DFT results

Calculations on KOH [P2_1/c, #14] with PBE yield a volume of 14 Å³/atom. As measured, KOH (P21/c) has a volume of 14.04 Å³/atom (diffraction).

With SCAN, we obtain for Th3Si2 [P4/mbm] a volume of 25 Å³/atom. In the lab, it shows a volume of 25.50 Å³/atom (diffraction).

Calculations on LiBa4Ga5Se12 [P-42_1c, #114] (using the r2SCAN-rVV10 relaxed structure) with r²SCANh yield a calculated band gap of 3.0 eV.

With revPBE, we obtain for ε-FeSi a spin moment of Fe of 0.00 μB.

Calculations on zinc-blende ZnSe with rev-vdW-DF2 yield a TO phonon at Γ of 201 cm⁻¹. When it is measured, the zone-centre TO phonon is 208 cm⁻¹ (cubic).

With PBE0, we obtain for perovskite KNiF3 [Pm-3m, #221] an energy of formation of -2.7 eV/atom.

With revPBE, we obtain for scheelite-type PbWO4 an energy of formation of -1.8 eV/atom. As measured, it has a formation enthalpy of -1121 kJ/mol (298 K, Kubaschewski's thermochemical tables).

Calculations on BiPS4 [Ibca, #73] with LAK yield an energy of formation of -0.4 eV/atom.

Calculations on Ba5Ta4O15 [P-3m1, #164] (r2SCAN-optimized structure) with HSE06 with spin-orbit coupling yield a calculated least direct gap of 4.47 eV.

Calculations on NaB3O5 [P2_1/c, #14] with optB88-vdW yield a lattice constant a of 8.865 Å, a lattice constant b of 11.137 Å, a lattice constant c of 12.120 Å and a cell angle β of 89.86 degrees.

Calculations on chalcopyrite CuAlSe2 [I-42d] with SCAN yield a calculated band gap of 1.4 eV. In experiments on it, the band gap is 2.65 eV.

With SCAN, we obtain for cubic perovskite KMnF3 [Pm-3m] a lattice constant a of 4.169 Å. In experiments on it, a = 4.182 Å (cubic perovskite, X-ray diffraction).

Calculations on cubic RbBH4 [F-43m] with revPBE+D3 yield a volume of 14 Å³/atom.

Calculations on PbFeO(BO3) [Pnma, #62] with HSE06+D3 (remark: in its own antiferromagnetic order) yield a net moment of 0.0 μB/atom.

Calculations on Cr [Im-3m, #229] with vdW-DF2 yield an elastic constant C33 of 382 GPa, an elastic constant C44 of 85.2 GPa and an elastic constant C66 of 85.2 GPa. In experiments on Cr (Im-3m), the C44 is 99 GPa (bcc, 298 K).

Calculations on B1 NaH with r²SCAN yield a calculated least direct gap of 5.27 eV.

With HSE06+D3, we obtain for Ba [Im-3m, #229] a bulk modulus of 9 GPa. Experiment gives Ba (Im-3m) a bulk modulus of 9.6 GPa (bcc).

With B3LYP, we obtain for cubic Heusler Ni2MnGa a volume of 13 Å³/atom.

With OFR2, we obtain for γ-Ni31Si12 a spin moment of Ni of 0.00 μB.

Calculations on baryte (BaSO4) with rev-vdW-DF2 yield an isotropic shear modulus of 20.2 GPa, an isotropic Young's modulus of 54.2 GPa, an isotropic Poisson's ratio of 0.344, an elastic constant C11 of 95.7 GPa, an elastic constant C12 of 52.3 GPa and an elastic constant C13 of 34.2 GPa. Experiment gives it a shear modulus of 22.3 GPa (barite, isotropic polycrystal average), a Young's modulus of 57.8 GPa (barite, polycrystal, natural massive barite) and a Poisson's ratio of 0.31 (barite, isotropic polycrystalline average).

Calculations on Pd2Al [Pnma, #62] with HSE06+D3 yield a volume of 14 Å³/atom.

Calculations on Rb2CO3 [P2_1/c, #14] with HSE06 yield a lattice constant a of 5.908 Å, a lattice constant b of 10.066 Å, a lattice constant c of 7.628 Å and a cell angle β of 95.83 degrees.

With LDA, we obtain for Sc3CrO6 [R-3] an energy of formation of -3.5 eV/atom.

Calculations on KIn(TeO3)2 [Pnma] with HSE06 yield a volume of 17 Å³/atom. In the lab, KIn(TeO3)2 (Pnma) shows a volume of 16.01 Å³/atom (298 K, diffraction).